Computed values

We ran HSE06@PBE on a freestanding sheet of α-tin monosulfide [Pnma] (1-layer slab) and found that its calculated Eg (direct) is 2.133 eV. As measured, bulk SnS (orthorhombic layered, Pnma) has a smallest direct gap of 1.33 eV (single crystal, 300 K, spectroscopic ellipsometry). When a slab cut parallel to the (110) plane of ScAlN₂ (roughly 8 Å in thickness, corresponding to a {100} face of the cubic parent) is calculated with PBE, the ionisation energy is 3.5 eV.